Calculated properties

Q: What does DFT (PBE) give for NiCo2PdO4 (space group No. 10) (-2.25% equibiaxial strain in (100), other strain components zero) (remark: doubtful)?
A: The density of states within about 0.2 eV of the Fermi level is 0.235 states/eV per atom.

Task: estimate the DFT (PBE) result for Ge7Si3 (space group No. 160) (biaxially strained by +1.6% in the (10-10) plane).
Answer: strain normal to the (10-10) plane -0.697 %

Task: estimate the DFT (PBE) result for Ta2FeC2 (space group P4/mbm).
Answer: volume 10.9 Å³ per atom

Task: estimate the DFT (PBEsol) result for B1 KH (remark: doubtful; without LO-TO splitting).
Answer: highest zone-center phonon 470 cm⁻¹

Q: What does DFT (PBEsol) give for W3GeSi5 (space group No. 8)?
A: The lattice constant a is 12.05 Å, the lattice constant b is 4.556 Å, the lattice constant c is 4.550 Å, the density is 10.35 g/cm³, the mean distance to the nearest neighbour is 2.596 Å and the β of the conventional cell is 100.8 °.

Task: estimate the MACE-MPA-0 (machine-learned potential) result for Pd2Co5 (space group No. 12) (remark: without LO-TO splitting).
Answer: highest zone-center phonon 240 cm⁻¹

Task: estimate the MACE-MPA-0 (machine-learned potential) result for TiMg7 (space group No. 225).
Answer: shear modulus (Hill average) 17.87 GPa, Young's modulus (Hill average) 46.97 GPa, elastic constant C11 51.41 GPa, elastic constant C12 37.54 GPa, elastic constant C44 32.97 GPa and Poisson's ratio (Hill average) 0.314

Q: What does SCAN give for CdSiAs2 (space group R3m) (-2.4% biaxial strain in the (0001) plane)?
A: The density of states within about 0.2 eV of the Fermi level is 0.282 states/eV per atom.

Task: estimate the DFT (PBE) result for ZrHfBa2O6 (space group No. 225) (+1.5% [110] uniaxial strain) (remark: doubtful).
Answer: hole mass (harmonic mean over directions) 1.216 m_e

Task: estimate the DFT (PBE) result for Mo (space group Im-3m).
Answer: lattice constant a 3.162 Å, density 10.08 g/cm³ and mean distance to the nearest neighbour 2.738 Å
Measurements on Mo (Im-3m) find a = 3.147 Å (bcc, high-purity compact metal) and a density of 10.2 g/cm³ (bcc, 298 K).

Q: What does LDA+U give for a 2D form of NiClI (isotropic in-plane strain of +1%) (remark: doubtful)?
A: The ionization energy is 6.35 eV.

Task: estimate the DFT (PBEsol) result for TaHfC2 (space group No. 123) (remark: doubtful; without LO-TO splitting).
Answer: highest zone-center phonon 638 cm⁻¹

Task: estimate the DFT (PBE) result for CdSnSSe (space group No. 160).
Answer: calculated smallest direct gap 0.539 eV

Q: What does HSE06@PBE give for rutile-type ZrO2?
A: The calculated band gap is 5.53 eV.
Experimentally, ZrO2 (phase not stated) has a band gap of 5.8 eV (indirect).

Q: What does DFT-LDA give for Zr3VC4 (space group Pm-3m)?
A: The density of states within about 0.2 eV of the Fermi level is 0.342 states/eV per atom.

Task: estimate the MACE-MPA-0 (machine-learned potential) result for Li4Ag3KS4 (space group No. 215) (remark: doubtful: the cell is unstable against strain in DFT).
Answer: elastic constant C11 62.80 GPa, elastic constant C12 30.59 GPa and elastic constant C44 -8.52 GPa

Task: estimate the r2SCAN meta-GGA result for hcp Y (under uniaxial strain of +1.5% in the [11-20] direction, other dimensions fixed).
Answer: density of states within about 0.2 eV of the Fermi level 1.877 states/eV per atom, mean Fermi velocity 2.793 10⁵ m/s, energy relative to the unstrained cell 1.667 meV/atom and uniaxial stress, positive in tension 1.125 GPa

Task: estimate the DFT (PBEsol) result for wurtzite MgTe (space group No. 186).
Answer: electron effective mass 0.17 electron masses

Task: estimate the SCAN result for Ni3B (space group No. 62).
Answer: density of states within about 0.4 eV of the Fermi level 0.845 states/eV per atom

Q: What does LAK give for GaIn3Te4 (space group No. 97) (-1.6% [001] uniaxial strain) (remark: doubtful: the gap is so narrow that the bands may be crossed or inverted)?
A: The calculated smallest direct gap is 0.095 eV.

Q: What does revTPSS give for VBiN2F2 (space group No. 65) (applied [001]–[100] shear of +4.5%)?
A: The magnetic moment is 0.20 μB per atom.

Task: estimate the Stillinger-Weber (force field) result for Zn5S3Se2 (space group No. 160) (+2% [1-100] uniaxial strain).
Answer: volume 21.2 Å³ per atom

Task: estimate the DFT (PBE) result for a 2D form of GeSnSe4 (isotropic in-plane strain of +1.6%).
Answer: energy relative to the unstrained cell 5.032 meV/atom and mean in-plane stress, positive in tension 1.218 N/m

Task: estimate the PET-OMat-S (machine-learned potential) result for Al2GeSiO7 (space group No. 8).
Answer: volume 10.8 Å³ per atom

Q: What does DFT (PBE) give for beta-brass (ZnCu)?
A: The elastic constant C44 is 85.91 GPa and the Poisson's ratio (Hill average) is 0.373.
In the lab, it shows a C44 of 82 GPa (B2, single crystal, 298 K) and a Poisson's ratio of 0.356 (298 K, adiabatic, Hill average of single-crystal elastic constants, ultrasonic).

Task: estimate the DFT (PBEsol) result for BiTiBaNaO6 (space group No. 216) (+1% [001] uniaxial strain).
Answer: energy relative to the unstrained cell 0.968 meV/atom and uniaxial stress, positive in tension 2.496 GPa

Task: estimate the DFT (PBE) result for NbVO4 (space group No. 44).
Answer: volume 18.1 Å³ per atom

Task: estimate the DFT-LDA result for B1 NaI.
Answer: hole mass (harmonic mean over directions) 0.664 m_e

Task: estimate the MACE-MPA-0 (machine-learned potential) result for SrFe2HfO6 (space group R3).
Answer: lowest optical phonon at the zone centre (negative if imaginary) 102.7 cm⁻¹

Q: What does r2SCAN+rVV10 give for BAs (space group P63/mmc) (-1% biaxial strain in the (0001) plane) (remark: without LO-TO splitting)?
A: The highest zone-center phonon is 872 cm⁻¹.
In the lab, unstrained BAs (zinc blende, F-43m) shows a highest zone-centre phonon of 698 cm⁻¹ (single crystal, 294 K, Raman spectroscopy).

Q: What does DFT (PBEsol) give for CdZn3Te4 (space group P-43m)?
A: The bulk modulus is 48 GPa.

Task: estimate the r2SCANh result for Hf2ScKO6 (space group No. 121).
Answer: calculated smallest direct gap 4.601 eV